{"compound": "C12H14Ru", "space_group": "P212121", "method": "rVV10", "volume [Å³/atom]": 8.4, "measured": "volume 8.68 Å³/atom (100 K, diffraction)"}